Compound  Symmetry  Case  Theory  Remark  Result  observed
rhombohedral GeSb2Te4  R3m  2D slab, 1 monolayer  DFT-LDA  doubtful  E_vac − E_VBM 5.21 eV  -
monoclinic SnSi4C3Ge2  Cm  neutral antisite germanium on the silicon sublattice (GeSi) (site 2 of 4), 30 atoms per supercell, pure elements as reference  PET-OMAD-S (machine-learned potential)  -  defect formation enthalpy ΔHf 0.21 eV  -
monoclinic Si2GeN4  P2_1/m  (010) facet, film 5.9 angstroms in thickness  DFT (PBE)  doubtful: it includes the strain energy of another functional's geometry  specific surface energy 2.33 J/m²  -
InBiSc2Te6  Pm  -  DFT-LDA  doubtful: it includes the strain energy of another functional's geometry  mixing enthalpy with respect to R3m BiScTe3 and R3m InScTe3 -1.076 meV per atom  -
orthorhombic WMoSi4  Cmmm  -  DFT (PBE)  -  lattice parameter a 4.559 angstrom; unit cell dimension b 7.870 angstrom; lattice parameter c 4.559 angstrom; density 7.960 g cm⁻³; mean NN distance 2.608 angstrom; closest atom–atom distance 2.598 angstrom  -
tetragonal YScN2  P4/mmm  -  SevenNet-l3i5 (machine-learned potential)  without LO-TO splitting  highest phonon wavenumber at q = 0 (without LO–TO splitting) 506 cm-1  -
monoclinic In2GaAlAs4  Cm  (010) facet, film 10.4 angstroms in thickness  DFT (PBE)  doubtful: it includes the strain energy of another functional's geometry  specific surface energy 0.51 J/m²  -
Pt2Se3Te  P3m1  -  SevenNet-0 (machine-learned potential)  doubtful: it includes the strain energy of another functional's geometry  formation enthalpy -0.36 eV/atom  -
FeRu  Fd-3m  -  DFT (PBEsol)  not the ground state  average volume per atom 12.1 Å3/atom  -
tetragonal Ta4N5  I4/m  (001) facet, film 8.5 angstroms in thickness  DFT (PBEsol)  -  N(E) within ~0.2 eV of EF 0.356 states/eV per atom  -
ZnO  -  (10-10) facet, film 11.2 angstroms in thickness  DFT-LDA  -  electron affinity χ 5.32 eV  electron affinity 4.6 eV (single crystal, (10-10) face, sputtered and annealed, extrapolated to time zero after annealing, ARUPS)
tungstenite (WS2)  P6_3/mmc  2D slab, N = 3 layers  rev-vdW-DF2  -  electron affinity χ 4.22 eV  WS2 (R3m): electron affinity 3.62 eV (film, 1 layer, inverse photoemission with UPS)
orthorhombic Hf4CN3  Cmmm  neutral antisite carbon on the nitrogen sublattice (CN) (site 2 of 2), 32 atoms per supercell, pure elements as reference  PET-MAD-S 1.6 (machine-learned potential)  -  defect formation enthalpy ΔHf 1.29 eV  -
monoclinic Ta3NbS8  Cm  neutral missing tantalum atom (VTa) (site 1 of 2), 24-site supercell  PBE+D3(BJ)  -  average outward displacement of the defect's nearest neighbors 0.027 angstrom; largest host-atom relaxation distance 0.095 angstrom  -
orthorhombic ScAlPAs  Pmn2_1  (100) facet, film 6.1 angstroms in thickness  PET-MAD-S 1.6 (machine-learned potential)  -  specific surface energy 0.75 J/m²  -
Heusler LiIrGa2  -  (110) facet, film 8.5 angstroms in thickness  r2SCAN meta-GGA  -  E_vac − EF 4.34 eV  -
B2 CoAl  Pm-3m  (110) facet, film 10.0 angstroms in thickness  DFT (PBE)  -  specific surface energy 2.15 J/m²  -
tetragonal SnGeSi14  P-42m  neutral missing silicon atom (VSi) (site 1 of 5), 32 atoms per supercell, pure elements as reference  DFT (PBE)  doubtful: it includes the strain energy of another functional's geometry  defect formation enthalpy ΔHf 2.84 eV  -
MnNiAl2  P4/mmm  (110) surface, 5.9 Å film  DFT (PBE)  -  calculated E_gap 0.00 eV  -
WMoTe4  -  2D slab  DFT (PBE)  doubtful: the average over energy may be far from the value at the Fermi level itself, and can even change the other way  N(E) within ~0.4 eV of EF 0.253 states/eV per atom  -
orthorhombic Y2Sc3N5  Immm  silicon substitutional on nitrogen (SiN) (next to 4 Sc and 2 Y), substitution level 1/15  r2SCAN meta-GGA  -  ΔE_sub 6.88 eV  -
trigonal LaLuO3  P3m1  -  HSE06@PBE  -  calculated minimum direct band gap 6.073 eV  LaLuO3 (perovskite, Pnma): optical gap 5.6 eV
hexagonal Nb3VN4  P-6m2  (11-20) facet, film 7.3 angstroms in thickness  DFT (PBEsol)  -  mean NN distance 2.046 angstrom; vertical distance between the film's topmost and bottommost nuclei 5.892 angstrom; closest atom–atom distance 1.891 angstrom  -
cubic TiNbCo4  F-43m  tin substitutional on niobium (SnNb), substitution level 1/4  DFT (PBEsol)  -  lattice parameter a 6.610 angstrom; mean distance between the dopant and its 16 nearest neighbours 2.802 angstrom; relative change in volume per atom 0.828 %  -